Computed values

Mg₄SSe₃ [No. 221] / PBE / εs 23
CdS₂Zn [No. 156], -0.75% axial strain in the [11̄00] direction / PBE (remark: doubtful) / εs 10
Al₃N₄Sc [No. 215] / PBE / εs 10; vs measured: Al0.75Sc0.25N (wurtzite, P63mc): static permittivity 12.5 (film, along c, impedance spectroscopy)
HgS₄Zn₃ [No. 156] / PBE (remark: doubtful) / εs 12
AlGaP₂ [No. 115], +2% biaxial strain parallel to (001), zero out-of-plane strain / PBE / εs 12
Sc2GaAlN4 [R3m], at 9 GPa / PBE / εs 40
Cd₂SSe [No. 156] / PBE (remark: doubtful) / εs 11
In3ScAl2N6 [P31m], -2.4% uniaxial strain along [11-20] / PBE (remark: doubtful) / εs 12
hexagonal delafossite copper scandium oxide / PBEsol / εs 13
LiNaNb₂Se₆ [No. 146] / PBE (remark: doubtful) / εs 62
CdLi₂P₂Zn [No. 160], (0001)-plane biaxial strain: +1% / PBEsol (remark: doubtful) / εs 18
Be2AsI [P3m1] / PBE+D3(BJ) / εs 9
hafnium germanate (HfGeO₄) [No. 65], (001)-plane biaxial strain: -1% / LDA / εs 19
anatase titanium dioxide / PBE / εs 59; vs measured: static permittivity 31 (anatase, average over directions)
Al₂GaN₄Sc [No. 6], +0.75% axial strain in the [010] direction / PBEsol / εs 11
CGe₂O₂ [No. 119], (001)-plane biaxial strain: +1% / PBE+D3(BJ) / εs 9
SSeSn [No. 164], (0001)-plane biaxial strain: -0.8% / PBE+D3(BJ) (remark: doubtful) / εs 18
hafnium silicate (HfSiO₄) [No. 65] / PBE / εs 25; vs measured: HfSiO4 (I41/amd): static permittivity 9.71 (powder, LCR meter at 1 MHz)
Mg₃O₄Zn [No. 215], (001)-plane biaxial strain: -1% / PBE / εs 7
stannite-type CuGaS₄Zn₂ / PBEsol (remark: doubtful) / εs 10
zinc telluride (ZnTe) / PBE (remark: doubtful) / εs 12; vs measured: static permittivity 10.1 (300 K)
M'-yttrium tantalate, (001)-plane biaxial strain: +1.6% / PBE / εs 23
In2GaAlO6 [P-6m2] / PBEsol / εs 11
InAlZnO4 [R3m] / PBEsol / εs 10
sellaite (magnesium fluoride) / PBEsol / εs 5; vs measured: static permittivity 5.5
wurtzite AlN [P63mc] / PBE / εs 9; vs measured: static permittivity 8.5 (2H)
Al₃As₂P [No. 156] / PBE / εs 11
Al₆AsP₅ [No. 156], +2% biaxial strain parallel to (0001), zero out-of-plane strain / PBEsol / εs 11
AlGaInP₃ [No. 44], (001)-plane biaxial strain: +2% / PBE (remark: doubtful) / εs 13
Cl₆Mg₂Zn [No. 12], (100)-plane biaxial strain: -1% / PBE+D3(BJ) / εs 6
MgO₂Zn [No. 123], (001)-plane biaxial strain: +1% / PBE / εs 19
lithium zinc phosphide (LiZnP) [No. 216], (001)-plane biaxial strain: +2% / PBEsol / εs 16; vs measured: unstrained LiZnP (zincblende, F-43m): static permittivity 9.6